First-principles data

tetragonal Ti₂WGe₂ (space group P4/mbm) | BEEF-vdW (remark: doubtful: it includes the strain energy of another functional's geometry) | E_f -0.43 eV/atom
monoclinic SrPdIn₄ (space group P2₁/m), Ca_Sr defect, 1 of 4 replaced | HSE06 (remark: doubtful) | electronic density of states near the Fermi level (within about 0.4 eV) 0.339 states/eV per atom
Ca3RhGa3Ge2 (space group P-62m), (10-10) surface, 5.9 Å film | PBEsol | specific surface energy 1.09 J/m²
monoclinic Lu₅Ir₂ (space group C2/c) | r²SCAN+SOC | atomic volume 24.0 Å³ per atom [experiment: volume = 23.72 Å³/atom (diffraction)]
(112̄0)-oriented hexagonal Ti₄C₂GeSn surface (space group P6̄m2), 6.2 Å thin film | r2SCAN | specific surface energy 2.29 J/m²
D88 Ti₅Si₃, Pt_Ti defect (15-fold site), 1 of 20 replaced | r2SCAN | substitution energy 0.41 eV
SnSi3C2Ge2 (space group P3m1), In substituting for Si (next to 3 C and 1 Ge), 1 in 12 | AM05 (remark: doubtful: it includes the strain energy of another functional's geometry) | substitution energy -0.76 eV
tetragonal Ca₂Au₃Zn₄Al (space group P4̄m2), V_Zn[0] defect (site 3 of 3), supercell size: 30 atoms | r2SCAN | electronic density of states near the Fermi level (within about 0.4 eV) 0.393 states/eV per atom
EuMg2Sb2 (space group P-3m1) | PBEsol | electronic density of states near the Fermi level (within about 0.4 eV) 1.425 states/eV per atom | electron spin polarization in an energy window around EF 96.99 % | maximum local spin moment 6.879 μB
FeCo4 (space group I4/m), (100) surface, 9.4 Å film | r²SCAN+rVV10 | electronic density of states near the Fermi level (within about 0.2 eV) 0.792 states/eV per atom | electron spin polarization in an energy window around EF -67.77 % | maximum local spin moment 3.150 μB
(112̄0)-oriented trigonal MgLaCu₂Ga₂ surface (space group P3̄m1), 8.5 Å thin film | PBEsol | WF 3.89 eV
rhombohedral CdHg₃Se₃Te (space group R3m) | LDA (remark: doubtful: it includes the strain energy of another functional's geometry) | E_f -0.22 eV/atom
cubic CaSiO3 perovskite (space group Pm-3m), Re substituting for Ca, 1 in 7 | PBEsol (remark: doubtful: two programs disagree under PBEsol) | maximum local spin moment 4.129 μB
ε-FeSi (space group P213), Cd substituting for Fe, 1 in 32 | optPBE-vdW | substitution energy 3.63 eV
(001)-oriented cubic LaIrGe surface (space group P2₁3), 12.9 Å thin film | LDA (remark: doubtful: it includes the strain energy of another functional's geometry) | specific surface energy 1.41 J/m²
Ba2VO4 (space group I4/mmm), (001) surface, 13.3 Å film | MS0 | net magnetic moment μ 0.14 μ_B/atom
Ca2CrN3 (space group P-1), (100) surface, 4.7 Å film | HISS | electron affinity 1.32 eV
(101)-oriented tetragonal Sc₅Pt₄Sn surface (space group P4/mmm), 12.8 Å thin film | HSE06 | calculated bandgap energy 0.00 eV
MgRuGa, slab cut parallel to the (100) plane, thickness ≈ 10 Å, indices referred to the ordered cell, In substituted for the outermost Ga | HSE06 | electronic density of states near the Fermi level (within about 0.2 eV) 0.409 states/eV per atom
Y3SnTe2 (space group C2/c), P substituting for Te (site 2 of 2), 1 in 12 | r²SCAN+D3(BJ) | substitution energy -0.35 eV
(001)-oriented tetragonal MnCo₈ surface (space group I4/mmm), 3.5 Å thin film | PBEsol | specific surface energy 2.80 J/m²
tetragonal NbRuAl₂ (space group P4/mmm), Cd_Al defect, 12.5% Cd substitution | r2SCAN | lattice parameter along the a axis 3.013 angstrom | lattice constant c 6.762 angstrom | average of the 13 shortest interatomic distances from the doping site 2.885 angstrom | change in average atomic volume 2.415 %
ScFe2SnO6 (space group R3), Bi substituting for Sn, 1 in 4 | PBEsol | substitution energy 1.08 eV
SrCuSF (space group P4/nmm), (100) surface, 17.5 Å film | HSE06 | calculated direct band gap 2.612 eV [experiment: bulk SrCuSF (P4/nmm): band gap = 3.1 eV]